Calculated properties

Within r2SCAN meta-GGA, TlBiF4 [P4/mmm] is found to have a rigidity modulus of 26 GPa and a Young's modulus E of 68 GPa.
Within r2SCAN+U, WMoI₂Br₄ [No. 51] is found to have a ρ of 4.95 g cm⁻³.
Cs₃Fe₂W₉O₃₀ [No. 1] was studied in r2SCAN+U (remark: the magnetic order is undecided), where its highest magnetic moment on any atom equals 3.43 μB, its magnetization equals 0.02 T and its energy change from FM to the most stable non-FM ordering equals -1 meV per magnetic atom.
LiIrPtGa₄ [No. 123] was studied in r2SCAN meta-GGA, where its rigidity modulus equals 36.2 GPa and its Young's modulus E equals 99.9 GPa.
KLa2OsO6 [P21/c] was studied in r2SCAN meta-GGA, where its heat of formation equals -2.57 eV per atom.
Hf₂TiN₄ [No. 227] was studied in r2SCAN meta-GGA, where its heat of formation equals -1.71 eV per atom.
Within HSE06 hybrid DFT, IrI₂Cl [No. 12] is found to have a theoretical smallest direct gap of 2.38 eV.
Within HSE06 hybrid DFT, CsAgCdO₂ [No. 13] is found to have a theoretical smallest direct gap of 2.77 eV.
Within r2SCAN meta-GGA, MnGeTe₃ [No. 9] is found to have a highest magnetic moment on any atom of 4.29 μB, a magnetization of 0.00 T and an energy change from FM to the most stable non-FM ordering of -41 meV per magnetic atom.
Co₃FeO₄ [No. 4] was studied in r2SCAN+U, where its highest magnetic moment on any atom equals 3.27 μB, its magnetization equals 0.12 T and its energy change from FM to the most stable non-FM ordering equals -65.7 meV per magnetic atom.
LaOsC2 [Amm2] was studied in DFT (PBE), where its magnetic moment equals 0.00 Bohr magnetons per atom.
SnCl2 [Amm2] was studied in HSE06 hybrid DFT, where its theoretical smallest direct gap equals 3.73 eV. Experiment gives SnCl2 (Pnma) a band gap of 3.9 eV (300 K, diffuse reflectance).
Tm₃Lu₃AuBi₂ [No. 189] was studied in r2SCAN meta-GGA (remark: 4f moments left out), where its highest magnetic moment on any atom equals 0.33 μB, its magnetization equals 0.20 T, its spin polarization ratio at the Fermi energy (absolute value) equals 21 % and its energy change from FM to the most stable non-FM ordering equals 11.7 meV per magnetic atom.
Within r2SCAN meta-GGA, KMn₂As₂ [No. 139] is found to have a highest magnetic moment on any atom of 3.78 μB, a magnetization of 0.00 T, a spin polarization ratio at the Fermi energy (absolute value) of 0.0 % and an energy change from FM to the most stable non-FM ordering of -242.2 meV per magnetic atom.
Within LDA against the same mixture, CsLa2I5 [I4/mcm] (compare: mixture) is found to have a ΔE_LDA vs. competing-phase mixture of 46 meV per atom.
CsRaCl₃ [No. 62] was studied in r2SCAN+rVV10, where its heat of formation equals -2.68 eV per atom.